compound; space group; system; functional; remark; result; measured
tetragonal FePt2Ni; P4/mmm, tetragonal; -; r²SCAN; -; "lattice parameter a 3.855 Å; cell parameter along the c axis 3.641 Å; density 15.49 g/cm^3; average nearest-neighbour interatomic distance 2.651 Å; distance from iron to the closest atom in its first coordination shell 2.651 Å; longest Fe–neighbour distance in the first coordination sphere 2.726 Å"; a = 3.871, c = 3.635 Å (ferronickelplatinum), density 15.39 g/cm³ (ferronickelplatinum)
monoclinic NiAuBi3; P21/m, monoclinic; -; HSE06; -; mean atomic volume 25 Å3/atom; -
rhombohedral GaAl5N5As; R3, rhombohedral; -; GGA-PBEsol; -; "elastic stiffness coefficient c13 81.92 GPa; elastic stiffness coefficient c33 292.7 GPa; elastic stiffness coefficient c44 74.99 GPa; Hill-averaged Poisson ratio 0.269; empirically predicted hardness HV 13.10 GPa; longitudinal sound velocity vl (polycrystalline) 8.319 km s⁻¹"; -
rhombohedral BaAgAl2; R-3m, rhombohedral; -; GGA-PBEsol; -; "lowest zone-center optical phonon frequency (negative if imaginary) 69.33 cm-1; phonon-limited in-plane resistivity ρab at 300 K 28.32 micro-ohm cm; c-axis electron-phonon resistivity at 300 K 79.79 micro-ohm cm; electron-phonon coupling parameter 0.650; electronic MFP λe (T = 300 K) 5.030 nm"; -
CaAgGa2Ge; I4mm; -; GGA-PBEsol; -; "density of states N(E) averaged over approximately EF ± 0.2 eV 0.233 states/eV per atom; Hill shear modulus 23.17 GPa; aggregate Young's modulus Y (VRH) 62.19 GPa; elastic stiffness coefficient c11 78.15 GPa; elastic stiffness coefficient c12 66.29 GPa; elastic stiffness coefficient c13 42.23 GPa"; -
trigonal LaZrSbO6; P312, trigonal; -; r²SCAN; -; computed band gap 4.0 eV; -
orthorhombic Ta2NbMoP4; Pmm2, orthorhombic; -; HSE06; doubtful: it includes the strain energy of another functional's geometry; formation energy per atom -1.0 eV atom⁻¹; -
MgCd3S2Se2; Fmm2; -; B3PW91; -; computed direct gap Eg,dir 2.523 eV; -
Ag2GeMoN4; I-4; -; PBEsol+DMFT; -; "largest persistent d-electron local moment in the paramagnet 0.086 μ_B; largest instantaneous d-shell magnetic moment 1.656 μ_B"; -
cubic spinel ZnIn2O4; -; -; SevenNet-0 (machine-learned potential); -; mean atomic volume 13 Å3/atom; -
Li4CuNBrCl; Imm2; -0.5% biaxial strain in the (010) plane; GGA-PBEsol; -; lowest zone-center optical phonon frequency (negative if imaginary) 88.18 cm-1; -
orthorhombic Mn2FeRu; Pmm2, orthorhombic; at 4 GPa; HSE06; -; mean atomic volume 11 Å3/atom; -
hexagonal IrC; P63/mmc, hexagonal; on the lattice of IrB; r²SCAN; -; "average nearest-neighbour interatomic distance 2.118 Å; average distance from the C site to its 2 nearest neighbors 1.996 Å"; -
orthorhombic Co4ZrTaSi4; Cmmm, orthorhombic; +1.6% biaxial strain in the (001) plane, other dimensions held; PET-MAD-S 1.6 (machine-learned potential); -; lowest zone-center optical phonon frequency (negative if imaginary) 69.45 cm-1; -
Li2ReBr4Cl2; P-1; -; r2SCAN+rVV10; not the ground state; net magnetic moment μ 0.3 μB/atom; -
rhombohedral RbK2Ag3Sb2; R-3m, rhombohedral; -; rev-vdW-DF2; doubtful; orientationally averaged effective hole mass (harmonic average) 0.551 m_e; -
orthorhombic SrTiSi2O7; Cmcm, orthorhombic; +1.5% uniaxial strain along [001]; GGA-PBEsol; -; mean atomic volume 13 Å3/atom; -
BiSc3S2Te4; R3m; -; HISS; -; computed direct gap Eg,dir 1.923 eV; -
Li5InO4; C2/m; -; r2SCAN+D3(BJ)-ATM; doubtful: it includes the strain energy of another functional's geometry; formation energy per atom -1.9 eV atom⁻¹; -
tetragonal Bi2O2Se; I4/mmm, tetragonal; at 2.5 GPa; HSE06; -; mean atomic volume 18 Å3/atom; Bi2O2Se (I4/mmm) at ambient pressure: volume 18.49 Å³/atom (diffraction)
AgCa2GaTe4; I-42m; -; HSE06; -; computed band gap 2.1 eV; -
orthorhombic NbMo2Rh; Ama2, orthorhombic; -; HSE06; -; formation energy per atom -0.1 eV atom⁻¹; -
rhombohedral Fe2NiTe3; R-3c, rhombohedral; -; GGA-PBEsol; -; bulk modulus 135 GPa; -
hexagonal AgGeSb; P63mc, hexagonal; -; HSE06; doubtful; density of states N(E) averaged over approximately EF ± 0.2 eV 0.294 states/eV per atom; -